First-principles data

NaBiRu2O6 in P4mm by MACE-MPA-0 (machine-learned potential) => average volume per atom 12.8 Å³/atom
CoPt2Si6 in P-3m1 by DFT-PBE => average volume per atom 15.1 Å³/atom
CdZnSe2 in P3m1 by DFT-PBE => average volume per atom 26.6 Å³/atom
HfW2N3 in P-3m1 by PET-OMAD-S (machine-learned potential) => average volume per atom 10.4 Å³/atom
Sr2RuTiO6 in P4/mmm, -0.8% biaxial strain in the (001) plane by DFT-PBE => a 3.900 Å, c-axis length 7.988 Å, density 5.742 g/cc, average nearest-neighbor distance 2.115 Å, distance from strontium to the closest atom in its first coordination shell 2.758 Å, first-shell Sr bond distance (max.) 2.818 Å
AlIn2Ga3As6 in Cm, under +2.4% shear between [001] and [010] by MACE-MPA-0 (machine-learned potential) => strain energy Es 1.424 meV atom⁻¹, tangential stress 0.741 GPa
MgCrPCl in R3m by DFT (LDA) => density of electronic states g(E) within roughly 0.2 eV on either side of the Fermi level 0.423 states/eV per atom, mean Fermi velocity ⟨vF⟩ 2.501 10⁵ m/s, near-EF spin polarization 61.56 %, maximum site-projected spin moment 3.771 μB
Ba2TiSnO6 in P4/mmm, uniaxial ε_[110] = +4.5%, ε⊥ = 0 by LAK (remark: doubtful) => hole effective mass (harmonic mean over directions) 1.345 m_0
Ga6AlSb7 in Imm2, under 1.5 GPa by DFT (LDA) => calculated minimum vertical band gap 0.493 eV
KYZr2O6 in Amm2 by DFT-PBEsol => average electron effective mass 1.14 m_0
Mo in Im-3m by DFT-r2SCAN => average volume per atom 15.7 Å³/atom; vs lab value: volume 15.57 Å³/atom (diffraction)
Li2LaIn in Fm-3m by DFT-PBE => average volume per atom 22.6 Å³/atom
ZrV2 in Fd-3m, same cell size and shape as ZrMn2 by DFT-PBE => density of electronic states g(E) within roughly 0.2 eV on either side of the Fermi level 1.341 states/eV per atom
IrNiGe2 in Pmn2_1, (001)-plane biaxial strain: -2% by PET-OMat-S (machine-learned potential) => average volume per atom 14.9 Å³/atom
Hf4S5Se2Te in Cm by rSCAN (remark: doubtful: the gap is so narrow that the bands may be crossed or inverted) => calculated minimum vertical band gap 0.123 eV
beta-GaSe in P63/mmc, at 1.5 GPa by HSE06@PBE => calculated minimum vertical band gap 1.653 eV; vs lab value: GaSe (P63/mmc) at ambient pressure: smallest direct gap 1.97 eV (powder, diffuse reflectance)
Ga4PAs3 in I-42m by GW (G₀W₀@PBE) => calculated band gap 1.26 eV; vs lab value: Ga4PAs3 (alloy, F-43m): band gap 1.72 eV (film, photoluminescence)
Ga2AlAs3 in P3m1 by GFN1-xTB (tight binding) => average volume per atom 23.2 Å³/atom
fcc chromium dihydride by DFT-PBEsol (remark: not the ground state) => density of electronic states g(E) within roughly 0.2 eV on either side of the Fermi level 0.630 states/eV per atom, mean Fermi velocity ⟨vF⟩ 3.190 10⁵ m/s, near-EF spin polarization 7.80 %, maximum site-projected spin moment 0.662 μB
Bi2Se2Te, 2D sheet, +2% in-plane biaxial strain by DFT (LDA) => frequency of the lowest Γ-point optical mode (negative values denote imaginary frequencies) 43.12 cm⁻¹
ZnB4Ge in Pmmm by TPSS => density of electronic states g(E) within roughly 0.2 eV on either side of the Fermi level 0.207 states/eV per atom
rhombohedral KNbO3 in R3m, -0.5% uniaxial strain along [11-20] by DFT-PBE => εs 29.2; vs lab value: unstrained KNbO3 (perovskite, Amm2): static permittivity 700 (298 K)
cubic perovskite barium titanate, -4.5% biaxial strain parallel to (001), zero out-of-plane strain by DFT-PBEsol (remark: doubtful) => hole effective mass (harmonic mean over directions) 1.089 m_0
VFeNi6 in Fm-3m by PET-OMat-S (machine-learned potential) (remark: without LO-TO splitting) => ω_max(Γ) 290 cm⁻¹
Hf3SiO8 in Immm by SCAN => hole effective mass (harmonic mean over directions) 1.739 m_0
NaCl-type mercury telluride by DFT-PBEsol => density of electronic states g(E) within roughly 0.4 eV on either side of the Fermi level 0.497 states/eV per atom
Sn2Ge2SeS2Te in Pm by rev-vdW-DF2 => hole effective mass (harmonic mean over directions) 0.426 m_0
Al4PBi2Sb in P3m1 by DFT-r2SCAN => incompressibility 54 GPa
Al8P7As in Pmm2, under uniaxial strain of +1% in the [010] direction by DFT-PBE (remark: doubtful) => average electron effective mass 0.34 m_0
Pb2TeSe5 in C2/c by DFT-PBE (remark: doubtful: it includes the strain energy of another functional's geometry) => enthalpy of formation -0.14 eV per atom
In2GaAlN4 in P2_1, under +1.5% shear between [100] and [010] by DFT-HSE06 => calculated band gap 1.91 eV
LiPt7 in Fm-3m by DFT-PBEsol => average volume per atom 14.5 Å³/atom; vs lab value: volume 14.41 Å³/atom (diffraction)